Benchmark for perovskite GdMnO3

Curie-Weiss temperature. Calculations give 1.8 K with r2SCAN+U. Measurements give -34.4 K (orthorhombic perovskite, polycrystal, Curie-Weiss fit of susceptibility).

Debye temperature. Calculations give 479 K with PBE0, 431 K with PBE, 478 K with HSE06, 457 K with r2SCAN, 433 K with PBE+U, 455 K with LDA, 481 K with r2SCANh, 491 K with HSEsol, 455 K with r2SCAN+D4, 432 K with r2SCAN+rVV10, 431 K with PBEsol, 418 K with PBE+D3, 423 K with vdW-DF2 and 422 K with revPBE+D3. Measurements give 474 K (orthorhombic, 300 K).

Volume. Calculations give 11.62 Å³/atom with HSE06, 10.51 Å³/atom with LDA, 11.47 Å³/atom with r2SCAN+D3, 11.58 Å³/atom with r2SCAN, 11.38 Å³/atom with optB86b-vdW, 12 Å³/atom with B3LYP, 11.2 Å³/atom with AM05, 11.16 Å³/atom with PBEsol, 11.81 Å³/atom with PBE, 11.49 Å³/atom with r2SCAN0, 11.54 Å³/atom with r2SCAN+U+rVV10, 12.28 Å³/atom with RPBE, 11.63 Å³/atom with PBE0 and 12.06 Å³/atom with PBE+U. Measurements give 11.59 Å³/atom (diffraction).